First-principles data

AuCu2Sn in P4/mmm, tetragonal; PET-OMat-S (machine-learned potential); lowest optical phonon at the zone centre (negative if imaginary) 38.88 cm⁻¹
Au3Cu7 in C2/m, monoclinic, +1.2% axial strain in the [100] direction; r2SCAN; lattice constant a 13.76 Å; lattice constant b 3.748 Å; lattice constant c 5.321 Å; density 12.84 g/cm³; mean distance to the nearest neighbour 2.619 Å; shortest distance from Au to its first shell of neighbours 2.599 Å
Co4Nb5W in P4/mmm, tetragonal; r²SCAN+rVV10; density of states within about 0.2 eV of the Fermi level 1.034 states/eV per atom
Mn3Ga in P63/mmc; PBEsol; volume 11 Å³/atom
AsBa4ITe2 in I4/mmm, tetragonal; r2SCAN; hole mass (harmonic mean over directions) 0.565 m_e; shear modulus (Hill average) 16.62 GPa; Young's modulus (Hill average) 41.79 GPa; elastic constant C11 70.82 GPa; elastic constant C12 9.16 GPa
CoGaMg in P4/nmm, tetragonal; PET-OMat-S (machine-learned potential); lowest optical phonon at the zone centre (negative if imaginary) 122.2 cm⁻¹
CoGeO2 in Cm, monoclinic; rev-vdW-DF2 (remark: not the ground state); net magnetic moment 0.0 μB/atom
MoNb in Cmmm, orthorhombic; PET-OMAD-S (machine-learned potential); energy relative to the Imm2 structure 20.54 meV/atom
D03-ordered triiron aluminide; LDA (VWN); density of states within about 0.2 eV of the Fermi level 1.035 states/eV per atom; mean Fermi velocity 2.059 10⁵ m/s; spin polarisation near the Fermi level -11.70 %; largest spin moment on one atom 2.267 μB; vs experimental value: ordered moment = 2.14 μB (ordered bcc, for Fe, Fe site with eight Fe neighbours)
Cu2S5Sr2U in C2/m, monoclinic; r2SCAN; largest spin moment on one atom 2.122 μB
C3H5AuClN in P21/m, monoclinic, pressure: 2 GPa; rVV10; theoretical smallest direct gap 3.211 eV
I6KTa in C2/m, monoclinic; r²SCAN+rVV10 (remark: doubtful: it includes the strain energy of another functional's geometry); formation energy -1.1 eV/atom
ZrTiFe2Ir2Ga2 in P-4m2; PBEsol; formation energy -0.6 eV/atom
CZGeS (Cu2ZnGeS4) in Aem2, orthorhombic; PET-MAD-S 1.6 (machine-learned potential); shear modulus (Hill average) 32.31 GPa; Young's modulus (Hill average) 84.83 GPa; highest zone-centre vibration of the computed cell 372.7 cm⁻¹; energy relative to the I-42m order 4.403 meV/atom; Poisson's ratio (Hill average) 0.313; longitudinal speed of sound in a polycrystal 5.193 km/s
B4Ta3W in Cm, monoclinic, ordered, space group Imm2; r2SCAN; density of states within about 0.4 eV of the Fermi level 0.261 states/eV per atom; energy relative to the Cm order 1.494 meV/atom
S4SbSr in P-1, triclinic; WC; formation energy -0.8 eV/atom
BrCl2Li2Rb in Immm, orthorhombic, +1.6% axial strain along [010] at fixed cross-section; HSE06; mean distance to the nearest neighbour 2.618 Å; shortest distance from Rb to its first shell of neighbours 3.468 Å; longest distance from Rb to its first shell of neighbours 3.483 Å
C10H6Br2AgI4N2 in P-1, triclinic, pressure: 3 GPa; HSE06+D3(BJ); volume 15 Å³/atom
Gd5IrLaSe2 in Amm2, orthorhombic; r2SCAN; formation energy -1.0 eV/atom
CClN in I4mm, tetragonal, pressure: 3 GPa; r²SCAN+D3(BJ) (remark: doubtful: two programs disagree under rVV10); mean electron effective mass 1.10 m_e
TaRuCoGa in F-43m, +2% biaxial strain in the (111) plane, other dimensions held; PBEsol; net magnetic moment 0.2 μB/atom
C3Ge6Si5 in Cm, monoclinic, -1% axial strain in the [001] direction; PBEsol; density of states within about 0.4 eV of the Fermi level 0.085 states/eV per atom; energy relative to the unstrained cell 0.777 meV/atom; uniaxial stress, positive in tension -1.408 GPa
PTi2 in Pnma, orthorhombic; MS0; volume 15 Å³/atom; vs experimental value: PTi2 (P-62m): volume = 14.75 Å³/atom (diffraction)
Mg4Pd3Cu in Cmmm; LDA; theoretical band gap 0.0 eV
Cl6KRbTi in I-4, tetragonal; r2SCAN; formation energy -2.1 eV/atom
Co2FeHf3 in P-3m1, trigonal; r2SCAN; density of states within about 0.4 eV of the Fermi level 0.431 states/eV per atom; spin polarisation near the Fermi level 56.94 %; largest spin moment on one atom 1.301 μB
C4H8N2O2Se in P-1, triclinic, +3% axial strain along [010] at fixed cross-section; r²SCAN+rVV10 (remark: doubtful); mean electron effective mass 3.89 m_e
Ag12FeIn3 in P4/mmm, tetragonal; PBEsol; lowest optical phonon at the zone centre (negative if imaginary) 42.46 cm⁻¹
F6GaTl in R-3, rhombohedral; optB88-vdW; theoretical smallest direct gap 2.901 eV
Ni2O3 in Cmcm; AM05; theoretical band gap 0.0 eV
BLiSe2 in I-42d, tetragonal, -0.5% axial strain in the [001] direction; r2SCAN; mean electron effective mass 0.40 m_e
ordered GaTe0.25S0.75 in P1, triclinic; SevenNet-0+D3(BJ) (machine-learned potential); volume 24 Å³/atom